Calculated properties

Calculations on Y₂IrHg [#225] with PBE yield an atomic volume of 22.7 Å³ per atom.

With r2SCAN+U, we obtain for Li11Co6O16(O2) [P1] an atomic volume of 8.2 Å³ per atom.

With PBE, we obtain for Dy3Au3Sb4 [I-43d] an atomic volume of 24.5 Å³ per atom.

Calculations on Mo₂Ni₃Ir₃ [#187] with r2SCAN yield an atomic volume of 13.2 Å³ per atom.

With r2SCAN, we obtain for K₃La₂Ta₃O₁₂ [#1] an atomic volume of 14.6 Å³ per atom.

With r2SCAN+U, we obtain for FeO [#70] an atomic volume of 15.4 Å³ per atom. Experiment gives FeO (R-3m) a volume of 10.04 Å³/atom (12 K, diffraction).

With r2SCAN, we obtain for Ca₃MgSn₂ [#122] an atomic volume of 33.1 Å³ per atom.

Calculations on Mn₂NiGaC [#123] with r2SCAN yield an atomic volume of 11.8 Å³ per atom.